First-principles data

Formula; Space group; lab value; Functional; Result
cesium aluminum molybdate; #164; -; r2SCAN meta-GGA; calculated min. direct gap 4.36 eV
CsBr2F; P4/mmm; -; r2SCAN+rVV10; calculated min. direct gap 2.18 eV
TcCs2Br6; #225; -; HSE06 hybrid DFT; calculated min. direct gap 2.73 eV
Os2PbO6; #65; -; r2SCAN meta-GGA; calculated min. direct gap 0.53 eV
FeF2; C2/m; -; PBE+U; calculated min. direct gap 2.82 eV
MnCu2GeTe4; #82; -; HSE06 hybrid DFT; calculated min. direct gap 0.86 eV
marcasite-type RuP2; Pnnm; -; r2SCAN meta-GGA; calculated min. direct gap 1.13 eV
AlInRb2H4; #51; -; HSE06 hybrid DFT; calculated min. direct gap 1.35 eV
arsenic trioxide; #43; As2O3 (monoclinic, P21/c): band gap = 4.0 eV; HSE06 hybrid DFT; calculated min. direct gap 4.84 eV
SrBr2; P21/c; -; HSE06 hybrid DFT; calculated min. direct gap 5.70 eV
cesium tellurite; #185; -; r2SCANh; "calculated min. direct gap 4.37 eV; density 4.94 g/cc; formation energy with respect to competing phases 66 meV atom⁻¹"
bismoclite (bismuth oxychloride); -; smallest direct gap = 3.5 eV (298 K, optical absorption); HSE06 hybrid DFT; calculated min. direct gap 4.11 eV
TcZrS2Br2; #44; -; r2SCAN meta-GGA; calculated min. direct gap 0.71 eV
Cs2SiCl6; #225; -; HSE06 hybrid DFT; calculated min. direct gap 4.61 eV
CdMgSiS4; #82; -; HSEsol; "calculated min. direct gap 4.26 eV; density 2.95 g/cc; formation energy with respect to competing phases 35 meV atom⁻¹"
mercurous nitrate; #2; -; r2SCAN+rVV10; calculated min. direct gap 2.97 eV
PdNa2O2; #71; -; r2SCAN+rVV10; calculated min. direct gap 2.15 eV
MnAs2O6; #162; -; r2SCAN meta-GGA; calculated min. direct gap 2.12 eV
BaOs2O6; P-31m; -; r2SCAN meta-GGA; calculated min. direct gap 1.07 eV
Mg2ZrCl2F6; C2/m; -; HSE06 hybrid DFT; calculated min. direct gap 5.84 eV
HgCaO2; #166; -; HSE06 hybrid DFT; calculated min. direct gap 4.21 eV
grumiplucite (Bi2HgS4); C2/m; band gap = 1.41 eV (powder, diffuse reflectance); r2SCAN meta-GGA; calculated min. direct gap 1.50 eV
AgKF2; #141; -; HSE06 hybrid DFT; calculated min. direct gap 3.93 eV
MoBa3O6; #2; -; HSE06 hybrid DFT; calculated min. direct gap 3.37 eV
AuHgSCl; #11; -; HSE06 hybrid DFT; calculated min. direct gap 2.40 eV
Fe3LiO5; #12; -; r2SCAN+U; calculated min. direct gap 1.79 eV
NiTlCl3; #221; -; r2SCAN+rVV10; calculated min. direct gap 1.75 eV
MgRa2Cl6; #225; -; HSE06 hybrid DFT; calculated min. direct gap 5.95 eV
UScBa2O6; #225; -; r2SCAN+U; calculated min. direct gap 2.76 eV
C2H2Cl2; P21/c; -; rev-vdW-DF2; calculated min. direct gap 3.82 eV
TaRa2TlO6; #225; -; HSE06 hybrid DFT; calculated min. direct gap 3.78 eV
Al5AgS8; #166; -; r2SCAN meta-GGA; calculated min. direct gap 0.61 eV